Simulation summary

## intermetallic TaCo₂Al (space group P4/mmm)
SevenNet-l3i5 (machine-learned potential) results
remark: doubtful: it relaxed to a cell whose proportions differ from the given one's by over 8%
formation energy: -0.41 eV/atom

## hexagonal PtPb, biaxial ε∥ = +0.5%, (101̄0) plane
PET-MAD-S 1.6 (machine-learned potential) results
strain energy per atom: 0.452 meV per atom
direction-averaged in-plane stress σip (positive for tension): 0.683 GPa

## Fe2CoNi (space group P4/mmm)
DFT (PBEsol) results
a-axis lattice constant: 2.875 Å
c lattice constant: 5.313 Å
density ρ: 8.672 g/cm3
average nearest-neighbor distance ⟨dNN⟩: 2.427 Å

## ordered Sn₀.₂Si₀.₈C (space group Cm)
GFN1-xTB (tight binding) results
remark: doubtful
effective mass of electrons: 0.42 m_e

## LaNdFeO4 (space group I4mm)
SevenNet-0 (machine-learned potential) results
bulk modulus: 134 GPa

## intermetallic Ni₅Cu₃In₄ (space group P3m1), +2% [0001] uniaxial strain
AM05 results
average DOS within approximately ±0.4 eV of the Fermi level: 0.554 states/eV per atom

## cobalt palladium silicide CoPdSi₂ (space group P2₁), +2.4% [100] uniaxial strain
r2SCAN meta-GGA results
average DOS within approximately ±0.2 eV of the Fermi level: 0.398 states/eV per atom
strain energy per atom: 2.597 meV per atom
stress along the uniaxial loading direction (positive for tension): 2.603 GPa

## Ta2O5 (space group Pmmn)
DFT (PBEsol) results
density ρ: 7.585 g/cm3
average nearest-neighbor distance ⟨dNN⟩: 1.935 Å
a-axis lattice constant: 3.846 Å
b-axis lattice constant: 13.02 Å
c lattice constant: 3.865 Å
mean distance d_avg of the 5 nearest atoms from the Ta site: 1.949 Å
experiment: Ta2O5 (α, orthorhombic (low)): density 8.3 g/cm³

## YSc2N3 (space group C2/m)
PET-OMat-S (machine-learned potential) results
volume per atom: 12.6 Å³ per atom

## intermetallic CoCu₃ (space group P6̄m2)
EAM (force field) results
lowest ω_opt(Γ) (< 0 if imaginary): 72.36 cm⁻¹

## hexagonal NiSe (space group P63/mmc), -2% biaxial strain in the (11-20) plane
DFT-LDA results
a-axis lattice constant: 3.590 Å
c lattice constant: 4.940 Å
density ρ: 8.115 g/cm3
average nearest-neighbor distance ⟨dNN⟩: 2.400 Å
shortest bond length from Ni to its first coordination sphere: 2.400 Å
maximum first-shell Ni–neighbour separation r_max: 2.470 Å
experiment: unstrained NiSe (NiAs type, P63/mmc): a = 3.661, c = 5.356 Å (293 K, X-ray powder diffraction); unstrained NiSe (hexagonal, P63/mmc): density 7.2 g/cm³ (298 K)

## M-YTaO4 (space group C2/c)
MACE-MPA-0+D3(BJ) (machine-learned potential) results
volume per atom: 12.4 Å³ per atom
experiment: YTaO4 (P2/c): volume 12.21 Å³/atom (diffraction)

## Rb2V2Al2O7 (space group P1)
PBE+U results
volume per atom: 19.9 Å³ per atom

## bismuth sulfobromide, two-dimensional crystal, in-plane strain: -1.5%, biaxial
PET-OMat-S (machine-learned potential) results
strain energy per atom: 3.300 meV per atom
average in-plane stress σ2D (+ tensile, − compressive): -0.935 N/m

## Ga2AlAs3 (space group Imm2), +1.6% biaxial strain in the (001) plane
PBE+D3(BJ) results
calculated minimum direct band gap: 0.627 eV

## ordered W₀.₅Mo₀.₅Te₂ (space group P6̄m2), biaxial ε∥ = +4.5%, (0001) plane
WC results
remark: doubtful: the gap is so narrow that the bands may be inverted
effective mass of electrons: 0.69 m_e

## VNb₂CN₂ (space group P3m1)
PET-MAD-S 1.6 (machine-learned potential) results
volume per atom: 10.4 Å³ per atom

## gadolinium molybdenum oxide Gd₂Mo₂O₇ (space group Fd3̄m)
WC results
calculated band-gap energy: 0.00 eV

## lanthanum palladium arsenide LaPd₂As₂ (space group I4/mmm), biaxial ε∥ = +4.5%, (001) plane
DFT (PBE) results
average DOS within approximately ±0.2 eV of the Fermi level: 0.346 states/eV per atom

## PbCdF4 (space group P4/mmm), +3% uniaxial strain along [110]
PW91 results
direction-averaged hole mass mh (harmonic mean): 2.437 m_e

## In₄PN₃ (space group P4̄3m)
DFT-LDA results
a-axis lattice constant: 5.161 Å
density ρ: 6.429 g/cm3
average nearest-neighbor distance ⟨dNN⟩: 2.211 Å

## cobalt hafnium germanide Co₄Hf₄Ge₇ (space group I4/mmm), biaxial ε∥ = +0.5%, (001) plane
r2SCAN meta-GGA results
remark: doubtful: the average over energy may be far from the value at the Fermi level itself, and can even change the other way
average DOS within approximately ±0.4 eV of the Fermi level: 0.515 states/eV per atom

## zinc-blende boron nitride, -1.2% [110] uniaxial strain
non-SCC DFTB (tight binding) results
remark: without LO-TO splitting
top zone-centre optical mode: 922 cm⁻¹
experiment: unstrained BN (zinc blende (cubic), F-43m): highest zone-centre phonon 1056 cm⁻¹ (Raman scattering)

## cobalt zinc oxide CoZnO₂ (space group P3m1), biaxial ε∥ = +1.2%, (0001) plane
DFT (PBEsol) results
remark: doubtful
average DOS within approximately ±0.4 eV of the Fermi level: 0.531 states/eV per atom
spin polarisation of the electronic states near the Fermi level: -80.34 %

## titanium niobium vanadium nitride Ti₂NbVN₄ (space group C2/m), biaxial ε∥ = +1.2%, (001) plane
GFN1-xTB (tight binding) results
volume per atom: 8.3 Å³ per atom

## ordered AlAs₀.₅P₀.₅ (space group P3m1)
HSE06 hybrid DFT results
calculated band-gap energy: 2.41 eV

## intermetallic V₂ReRu (space group Fm3̄m), constrained to the Ta₂ReRu lattice
DFT (PBE) results
average nearest-neighbor distance ⟨dNN⟩: 2.761 Å
mean distance d_avg of the 8 nearest atoms from the V site: 2.761 Å

## PbFCl-type SrFCl, -1.5% [100] uniaxial strain
DFT (PBEsol) results
c lattice constant: 6.967 Å
density ρ: 4.100 g/cm3
average nearest-neighbor distance ⟨dNN⟩: 2.664 Å
shortest bond length from Cl to its first coordination sphere: 3.070 Å
maximum first-shell Cl–neighbour separation r_max: 3.496 Å
avg. transverse strain εT: 0.446 %
experiment: unstrained SrFCl (P4/nmm): a = 4.126, c = 6.958 Å

## tantalum titanium silicide Ta₃Ti₅Si₈ (space group Pmm2)
r2SCAN meta-GGA results
remark: doubtful: it includes the strain energy of another functional's geometry
formation energy: -0.41 eV/atom

## ZnCuO2 (space group P4mm)
DFT-LDA results
remark: doubtful
average DOS within approximately ±0.2 eV of the Fermi level: 0.233 states/eV per atom

## InGa₃SeS₃ (space group P3m1), biaxial ε∥ = +1.6%, (0001) plane
PBE+D3(BJ) results
a-axis lattice constant: 3.758 Å
c lattice constant: 15.63 Å
density ρ: 4.334 g/cm3
average nearest-neighbor distance ⟨dNN⟩: 2.441 Å
shortest bond length from S to its first coordination sphere: 2.389 Å
maximum first-shell S–neighbour separation r_max: 2.507 Å

## GdNdRh2Cd2 (space group Pnma)
PBE+U results
a-axis lattice constant: 7.558 Å
b-axis lattice constant: 4.079 Å
c lattice constant: 17.22 Å